DFT results

formula, space group, case, theory, remark, result, experiment
Cr2 La1 O6 Sm1, "Pmc2_1, no. 26", -, PBE+U, -, length of lattice vector a 7.820 Å; lattice parameter b 5.483 Å; c-axis lattice parameter 5.612 Å, -
In4 S1 Se2 Te1, "R3m, no. 160", (0001)-plane biaxial strain: -2.25%, PBE+D3(BJ), -, length of lattice vector a 3.982 Å; c-axis lattice parameter 50.66 Å; density ρ 5.563 g/cc; average nearest-neighbour interatomic distance 2.662 Å; distance from selenium to the closest atom in its first coordination shell 2.646 Å; longest Se–X distance (X = first-shell neighbor) 2.653 Å, -
Ge1 Si1, "Imm2, no. 44", -, GGA-PBE, -, length of lattice vector a 3.953 Å; lattice parameter b 13.05 Å; c-axis lattice parameter 6.843 Å; density ρ 3.790 g/cc; average nearest-neighbour interatomic distance 2.409 Å; distance from silicon to the closest atom in its first coordination shell 2.391 Å, -
Mo1 N2 O2 Re1, "Pc, no. 7", at p = 2 GPa, GGA-PBE, -, length of lattice vector a 4.998 Å; lattice parameter b 4.778 Å; c-axis lattice parameter 5.223 Å; density ρ 9.394 g/cc; average nearest-neighbour interatomic distance 2.014 Å; distance from molybdenum to the closest atom in its first coordination shell 2.018 Å, -
Hf1 S6 Sn2, "P-3m1, no. 164", (0001)-plane biaxial strain: -3%, r2SCAN+D3(BJ), -, length of lattice vector a 3.536 Å; c-axis lattice parameter 18.06 Å; density ρ 5.165 g/cc; average nearest-neighbour interatomic distance 2.529 Å; distance from hafnium to the closest atom in its first coordination shell 2.516 Å; longest Hf–X distance (X = first-shell neighbor) 2.516 Å, -
gamma-tellurium dioxide, -, +0.8% strain applied along the [100] axis, GGA-PBE, -, length of lattice vector a 4.512 Å; lattice parameter b 5.111 Å; c-axis lattice parameter 8.811 Å; density ρ 5.218 g/cc; average nearest-neighbour interatomic distance 1.899 Å; distance from tellurium to the closest atom in its first coordination shell 1.882 Å, "TeO2 (P212121): a = 4.343 Å (single crystal, 296 K, single-crystal X-ray diffraction, on the paper's own axes); unstrained TeO2 (paratellurite, P41212): density = 5.99 g/cm³ (298 K)"
monoclinic zirconium dioxide, -, (010)-plane biaxial strain: -0.75%, LDA, -, length of lattice vector a 5.024 Å; lattice parameter b 5.188 Å; c-axis lattice parameter 5.186 Å; density ρ 6.139 g/cc; average nearest-neighbour interatomic distance 2.055 Å; distance from zirconium to the closest atom in its first coordination shell 2.024 Å, "ZrO2 (P21/c): a = 5.148, b = 5.203, c = 5.316 Å (on the paper's own axes); unstrained ZrO2 (baddeleyite, P21/c): density = 5.69 g/cm³ (pigment, specific gravity)"
Li4 Sr1, "P6_3/mmc, no. 194", -, GGA-PBE, -, length of lattice vector a 10.57 Å; c-axis lattice parameter 8.512 Å; density ρ 1.395 g/cc; average nearest-neighbour interatomic distance 3.052 Å; distance from strontium to the closest atom in its first coordination shell 3.676 Å; longest Sr–X distance (X = first-shell neighbor) 4.389 Å, -
Fe1 Ni1, "R-3m, no. 166", -, GGA-PBEsol, -, length of lattice vector a 2.474 Å; c-axis lattice parameter 12.20 Å; density ρ 8.820 g/cc; average nearest-neighbour interatomic distance 2.474 Å, "Fe1 Ni1 (tetrataenite, P4/mmm): density = 8.28 g/cm³"
Al2 Ga1 In1 O6, "Cm, no. 8", (001)-plane biaxial strain: -1%, LDA, -, length of lattice vector a 11.25 Å; lattice parameter b 2.955 Å; c-axis lattice parameter 6.231 Å; density ρ 5.556 g/cc; average nearest-neighbour interatomic distance 1.870 Å; distance from oxygen to the closest atom in its first coordination shell 1.738 Å, -
Cd6 Hg1 Pb1 Se8, "Pm, no. 6", (001)-plane biaxial strain: +0.5%, GGA-PBEsol, -, length of lattice vector a 7.557 Å; lattice parameter b 4.363 Å; c-axis lattice parameter 14.37 Å; density ρ 6.007 g/cc; average nearest-neighbour interatomic distance 2.657 Å; distance from selenium to the closest atom in its first coordination shell 2.633 Å, -
S1 Se2 Sn3, "Cmmm, no. 65", -, GGA-PBEsol, -, length of lattice vector a 5.888 Å; lattice parameter b 17.68 Å; c-axis lattice parameter 5.890 Å; density ρ 5.915 g/cc; average nearest-neighbour interatomic distance 2.919 Å; distance from selenium to the closest atom in its first coordination shell 2.938 Å, -
Si2 Ti1 Zr1, "Pmn2_1, no. 31", (010)-plane biaxial strain: -1%, GGA-PBE, -, length of lattice vector a 3.692 Å; lattice parameter b 6.827 Å; c-axis lattice parameter 5.132 Å; density ρ 5.013 g/cc; average nearest-neighbour interatomic distance 2.530 Å; distance from zirconium to the closest atom in its first coordination shell 2.684 Å, -
Al4 Cu1 Ru1, "P2_1/m, no. 11", -3% strain applied along the [001] axis, GGA-PBEsol, -, length of lattice vector a 4.158 Å; lattice parameter b 5.690 Å; c-axis lattice parameter 8.029 Å; density ρ 4.772 g/cc; average nearest-neighbour interatomic distance 2.460 Å; distance from aluminum to the closest atom in its first coordination shell 2.450 Å, -
Fe1 I6 Sr2, "Fm-3m, no. 225", -, LDA, -, length of lattice vector a 10.42 Å; density ρ 5.833 g/cc; average nearest-neighbour interatomic distance 2.786 Å, -
Al2 Mn6 Pt1, "P-62m, no. 189", at p = 15 GPa, GGA-PBEsol, doubtful, length of lattice vector a 6.787 Å; c-axis lattice parameter 2.506 Å; density ρ 9.611 g/cc; average nearest-neighbour interatomic distance 2.378 Å; distance from platinum to the closest atom in its first coordination shell 2.421 Å; longest Pt–X distance (X = first-shell neighbor) 2.506 Å, -